Simulation summary

CrMnO3 (R3) | PET-OMat-S (machine-learned potential) | atomic volume 10.5 Å³ per atom
CoNiAl (P3m1, #156) | EAM (force field) | atomic volume 11.7 Å³ per atom
CsPbSnI5 (Fmmm, #69) | PBE | atomic volume 44.5 Å³ per atom
TaWC2 (P-6m2, #187) | PET-OMat-S (machine-learned potential) | atomic volume 12.7 Å³ per atom
distorted antiperovskite Ca3NAs | PET-OMat-S (machine-learned potential) | atomic volume 21.7 Å³ per atom [observed: volume = 21.54 Å³/atom (diffraction)]
RhNi2Cu2Al5 (Cm) | PET-OMat-S (machine-learned potential) | atomic volume 13.8 Å³ per atom
Li2PdH4 (I4/mmm, #139) | PBEsol | atomic volume 9.0 Å³ per atom
fluorite-type CoSi2 (Fm-3m), at 6 GPa | SCAN | atomic volume 12.1 Å³ per atom [observed: CoSi2 (Fm-3m) at ambient pressure: volume = 12.87 Å³/atom (diffraction)]
MgPb4SSe4 (I4mm) | PET-MAD-S 1.6 (machine-learned potential) | atomic volume 27.6 Å³ per atom
InAlN2 (P3m1, #156) | LDA | atomic volume 12.7 Å³ per atom
silver tantalate (AgTaO3) (Pm-3m, #221), -1% biaxial strain in the (001) plane | CHGNet 0.3.0 (machine-learned potential) | atomic volume 12.6 Å³ per atom [observed: unstrained AgTaO3 (R3c): volume = 12.10 Å³/atom (diffraction)]
CoNi3Si4 (Pmc2_1, #26), +0.8% biaxial strain in the (001) plane | GFN1-xTB (tight binding) (remark: doubtful: it relaxed to a cell whose proportions differ from the given one's by over 8%) | atomic volume 13.5 Å³ per atom
W3MoO12 (Pmm2, #25) | MACE-MPA-0 (machine-learned potential) | atomic volume 14.5 Å³ per atom
NiAs-type VP (P63/mmc) | PET-OMat-S (machine-learned potential) | atomic volume 13.3 Å³ per atom [observed: volume = 13.62 Å³/atom (diffraction)]
Sn3Si (P-4m2, #115) | GFN1-xTB (tight binding) | atomic volume 30.6 Å³ per atom
ZrSi3O8 (P-4m2, #115) | SevenNet-0 (machine-learned potential) | atomic volume 20.4 Å³ per atom